DFT results

DFT (PBEsol) gives AlVZnO4 (space group Imma, #74) (spins antiparallel between neighbouring (110) planes) a density of states within about 0.4 eV of the Fermi level of 0.503 states/eV per atom, a largest spin moment on one atom of 1.612 μB and an energy relative to the ferromagnetic start of 97.84 meV per V atom.
DFT (PBEsol) gives Al2ScBa3O9 (space group P-3m1, #164) a density of states within about 0.4 eV of the Fermi level of 0.841 states/eV per atom.
r2SCAN meta-GGA gives Pd6AlSb (space group Amm2) a density of states within about 0.4 eV of the Fermi level of 0.432 states/eV per atom.
LAK predicts that ScV2B6 (space group P6/mmm) (P6/mmm order with 42% unlike pairs) has a density of states within about 0.4 eV of the Fermi level of 0.284 states/eV per atom.
WC predicts that MoO2 (space group Pbcn) has a density of states within about 0.4 eV of the Fermi level of 0.400 states/eV per atom.
r2SCAN meta-GGA predicts that AlB2-type VB2 (space group P6/mmm) (on the lattice of MnB2) has a density of states within about 0.4 eV of the Fermi level of 0.337 states/eV per atom.
r2SCAN meta-GGA gives LaPt12B6 (space group R-3m) (on the lattice of LaCo12B6) a density of states within about 0.4 eV of the Fermi level of 0.332 states/eV per atom.
PBEsol+SOC predicts that Ni2UB2C (space group I4/mmm, #139) has a density of states within about 0.4 eV of the Fermi level of 1.042 states/eV per atom, a largest spin moment on one atom of 0.612 μB and a largest orbital moment on one atom, in size of 0.543 μB.
HSE06 hybrid DFT predicts that Pt7ScCa2P3 (space group I-4m2, #119) has a density of states within about 0.4 eV of the Fermi level of 0.236 states/eV per atom.
DFT (PBEsol) predicts that AuPd4Mn (space group P-1, #2) has a density of states within about 0.4 eV of the Fermi level of 0.882 states/eV per atom and a largest spin moment on one atom of 3.924 μB.
r2SCAN meta-GGA predicts that IrMn (space group P4/mmm) has a density of states within about 0.4 eV of the Fermi level of 1.108 states/eV per atom, a largest spin moment on one atom of 3.466 μB and an orbital moment of the most magnetic element of 0.074 μB.
rev-vdW-DF2+SOC gives SnHf3Se7Te (space group P3m1, #156) a density of states within about 0.4 eV of the Fermi level of 0.223 states/eV per atom.
DFT (PBEsol) gives Pd2Ni (space group I4/mmm) (spins ferromagnetic) a density of states within about 0.4 eV of the Fermi level of 1.453 states/eV per atom, a spin polarisation near the Fermi level of -50.20 %, a shear modulus (Hill average) of 76.33 GPa, a Young's modulus (Hill average) of 203.9 GPa, an elastic constant C11 of 311.4 GPa and an elastic constant C12 of 128.0 GPa.
r2SCAN meta-GGA gives Co4AsP3Te4 (space group Cm) a density of states within about 0.4 eV of the Fermi level of 0.226 states/eV per atom.
r2SCAN meta-GGA predicts that Sc4Mn2Fe2Si3Ge (space group Pm) (+1.5% biaxial strain in the (010) plane) has a density of states within about 0.4 eV of the Fermi level of 0.637 states/eV per atom, a spin polarisation near the Fermi level of -18.92 %, a largest spin moment on one atom of 3.576 μB, an energy relative to the unstrained cell of 3.347 meV/atom and a mean in-plane stress, positive in tension of 2.147 GPa.
PBEsol+SOC gives dichromium phosphide (Cr2P) (space group Pnma, #62) a density of states within about 0.4 eV of the Fermi level of 1.041 states/eV per atom, a largest spin moment on one atom of 1.071 μB and a largest orbital moment on one atom, in size of 0.005 μB.
SOGGA gives Ni4PdIrGe4Si2 (space group I4mm, #107) (ε_biax = +0.8% in the (100) plane) a density of states within about 0.4 eV of the Fermi level of 0.487 states/eV per atom.
r2SCAN meta-GGA predicts that Pd5Ni5Ta2 (space group Pmmm, #47) ([010] axis strained uniaxially by -1%) has a density of states within about 0.4 eV of the Fermi level of 0.742 states/eV per atom, an energy relative to the unstrained cell of 0.718 meV/atom and a uniaxial stress, positive in tension of -1.715 GPa.
r2SCAN meta-GGA predicts that LuNiO3 (space group Pnma) (+6.75% shear strain between [010] and [100]) has a density of states within about 0.4 eV of the Fermi level of 0.135 states/eV per atom, a spin polarisation near the Fermi level of 98.76 %, a largest spin moment on one atom of 0.986 μB, an energy relative to the unstrained cell of 16.25 meV/atom and a shear stress of 7.560 GPa. When LuNiO3 (Pnma) is measured, the ordered moment is 1.4 μB (for Ni, the larger of two Ni sites' moments, at 2 K, by neutron diffraction, on a powder).
DFT (PBEsol) gives NdBiSbO4Br (space group I4/mmm) (on the lattice of NdBiSbO4I) a density of states within about 0.4 eV of the Fermi level of 0.607 states/eV per atom, a spin polarisation near the Fermi level of 97.51 % and a largest spin moment on one atom of 2.805 μB.
DFT (PBEsol) gives Ga2B5N6P (space group R3m, #160) (ε_biax = -1% in the (0001) plane) a density of states within about 0.4 eV of the Fermi level of 0.054 states/eV per atom, an energy relative to the unstrained cell of 2.623 meV/atom and a mean in-plane stress, positive in tension of -5.167 GPa.
r2SCAN meta-GGA gives Ti2NbAl9 (space group C2/m) a density of states within about 0.4 eV of the Fermi level of 0.333 states/eV per atom.
WC gives Ir2Cu2Ag2Ni (space group P1, #1) (P1-ordered, unlike-pair fraction 46%) a density of states within about 0.4 eV of the Fermi level of 0.883 states/eV per atom.
vdW-DF2 predicts that Pt2CoRu5Al8 (space group I4/mmm) (+2% biaxial strain in the (100) plane, other dimensions held) has a density of states within about 0.4 eV of the Fermi level of 0.504 states/eV per atom.
HSE06 hybrid DFT gives SnNi2SeS2 (space group C2/m) a density of states within about 0.4 eV of the Fermi level of 0.196 states/eV per atom.
DFT (PBEsol) gives Al4Ir6Rh3Ag3 (space group Cm, #8) (pressure: 6 GPa) a density of states within about 0.4 eV of the Fermi level of 0.837 states/eV per atom.
r2SCAN meta-GGA gives Hf3WSi2C6 (space group P3m1) a density of states within about 0.4 eV of the Fermi level of 0.309 states/eV per atom.
DFT (PBEsol) predicts that Cu7W6 (space group R-3m, #166) has a density of states within about 0.4 eV of the Fermi level of 0.721 states/eV per atom.
rev-vdW-DF2 gives ZrW3S7Te (space group P3m1, #156) (ε_biax = +0.8% in the (0001) plane) a density of states within about 0.4 eV of the Fermi level of 0.170 states/eV per atom, an energy relative to the unstrained cell of 1.749 meV/atom and a mean in-plane stress, positive in tension of 1.860 GPa.
OFR2 gives HfTiZr2Ta4Ge4 (space group P4mm) (+2% uniaxial strain along [100], other dimensions held) a density of states within about 0.4 eV of the Fermi level of 0.546 states/eV per atom.
DFT (PBEsol) gives ZnRu3Hf8 (space group P4/mmm, #123) a density of states within about 0.4 eV of the Fermi level of 0.844 states/eV per atom, a shear modulus (Hill average) of 74.68 GPa, a Young's modulus (Hill average) of 192.0 GPa, an elastic constant C11 of 274.3 GPa, an elastic constant C12 of 92.56 GPa and an elastic constant C13 of 105.5 GPa.
DFT (PBEsol) gives Pd8AuGe2 (space group C2/m) a density of states within about 0.4 eV of the Fermi level of 0.486 states/eV per atom.